Simulation summary

When monoclinic Sn3CuAu2 (space group Cm, no. 8) (-3% (010) biaxial strain) is calculated with PBEsol+D3(BJ), the density of states within about 0.4 eV of the Fermi level is 0.364 states/eV per atom.
We ran GGA-PBE on alpha-tellurium(IV) oxide ((001) in-plane biaxial strain of +1.6%, no out-of-plane cell relaxation) and found that its calculated smallest direct gap is 2.810 eV. Measurements on unstrained TeO2 (alpha-TeO2 (paratellurite), P41212) find a smallest direct gap of 3.79 eV (powder, diffuse reflectance spectroscopy).
We ran SevenNet-l3i5+D3(BJ) (machine-learned potential) on orthorhombic ordered Mg0.5Zn0.5HfO3 (space group Pmc2_1, no. 26) and found that its lowest optical phonon at the zone centre (negative if imaginary) is -44.03 cm⁻¹.
We ran GGA-PBE on an atomically thin sheet of Pt3SnS2Se6 (uniaxial strain εxx = +0.8%, x ∥ shortest lattice vector) and found that its transverse strain in the plane is -0.186 %.
When cementite-type trinickel carbide (+3.6% strain applied along the [001] axis) is calculated with r²SCAN, the volume is 9.2 Å³ per atom.
We ran HSE06@PBE on rhombohedral H2ZrTeO6 (space group R-3, no. 148) and found that its calculated band gap is 4.62 eV.
When rhombohedral Pd3Li2SeO8 (space group R-3m, no. 166) is calculated with GGA-PBE, the volume is 11.8 Å³ per atom.
When trigonal RePbS2Se2 (space group P3m1, no. 156) (at a pressure of 6 GPa) is calculated with rev-vdW-DF2, the change in volume is -11.96 %.
When monoclinic Al4Ni3Pt (space group Pm, no. 6) is calculated with GGA-PBE, the formation energy is -0.67 eV per atom.
When orthorhombic ordered Mg0.25Cd0.25Zn0.5O (space group Amm2, no. 38) is calculated with TPSS (remark: doubtful: it includes the strain energy of another functional's geometry), the energy relative to the Pm order is -0.814 meV/atom.
When hexagonal Pb2RbPBr2 (space group P-6m2, no. 187) (+2% (0001) biaxial strain) is calculated with PET-MAD-S 1.6 (machine-learned potential) (remark: without LO-TO splitting), the highest zone-center phonon frequency is 218 cm⁻¹.
When paraelectric LN (space group R-3c, no. 167) is calculated with GGA-PBEsol (remark: doubtful: it includes the strain energy of another functional's geometry), the formation energy is -2.61 eV per atom. In the lab, LiNbO3 (R3c) shows a formation enthalpy of -1338 kJ/mol.
When Zn2SeTe (space group R-3m) is calculated with MACE-MPA-0 (machine-learned potential), the bulk modulus is 59 GPa.
We ran GGA-PBEsol on orthorhombic AgAu2Ge (space group Amm2, no. 38) and found that its density of states within about 0.2 eV of the Fermi level is 0.360 states/eV per atom.
When BaSiSO6 (space group F-43m) is calculated with GGA-PBE, the lowest optical phonon at the zone centre (negative if imaginary) is -411.0 cm⁻¹.
When trigonal Sn2ZnNi (space group P-3m1, no. 164) is calculated with GGA-PBEsol, the volume is 18.7 Å³ per atom.
We ran GGA-PBE on white tin (elemental tin) (-1.5% (001) biaxial strain) and found that its lattice constant a is 5.843 Å, its lattice constant c is 3.261 Å, its density is 7.082 g/cm³, its mean distance to the nearest neighbour is 3.033 Å, its shortest distance from Sn to its first shell of neighbours is 3.033 Å and its longest distance from Sn to its first shell of neighbours is 3.261 Å. Measurements on unstrained Sn (tetragonal, I41/amd) find a = 5.832, c = 3.182 Å (powder, 298 K, X-ray diffraction). Measurements on unstrained Sn (white tin (tetragonal), I41/amd) find a density of 7.31 g/cm³.
We ran GGA-PBEsol on RuSe2 (space group Pa-3) and found that its lattice constant a is 5.914 Å, its density is 8.317 g/cm³ and its mean distance to the nearest neighbour is 2.459 Å. Experimentally, it has a = 5.934 Å (powder, 298.15 K, X-ray diffraction) and a density of 8.25 g/cm³ (pyrite).
When monoclinic Zn5CdO6 (space group Cm, no. 8) is calculated with PET-MAD-S 1.6 (machine-learned potential), the volume is 12.5 Å³ per atom.
We ran PBE0 on cubic KCsO (space group F-43m, no. 216) (-0.8% (111) biaxial strain) and found that its calculated band gap is 3.86 eV.
We ran DFT-LDA on trigonal ordered InP0.5As0.5 (space group P3m1, no. 156) (remark: doubtful) and found that its shear modulus (Hill average) is 26.15 GPa, its Young's modulus (Hill average) is 68.56 GPa, its elastic constant C11 is 100.8 GPa, its elastic constant C12 is 51.91 GPa, its elastic constant C13 is 32.53 GPa and its elastic constant C33 is 109.5 GPa.
When an atomically thin sheet of molybdenum(IV) sulfide (uniaxial strain of +1.6% in the sheet plane, transverse to the shortest primitive vector) is calculated with GLLB-SC, the calculated band gap is 2.35 eV.
When monoclinic Ti3NbO8 (space group C2/m, no. 12) is calculated with r²SCAN, the lattice constant a is 9.327 Å, the lattice constant b is 5.972 Å, the lattice constant c is 4.664 Å, the density is 4.660 g/cm³, the mean distance to the nearest neighbour is 1.975 Å and the β of the conventional cell is 90.42 °.
We ran GGA-PBEsol on trigonal ordered Sc0.5Ga0.25Al0.25N (space group P3m1, no. 156) and found that its density is 4.020 g/cm³, its mean distance to the nearest neighbour is 1.973 Å, its lattice constant a is 3.317 Å, its lattice constant c is 21.04 Å and its mean distance from the Sc site to its 4 nearest neighbours is 2.053 Å.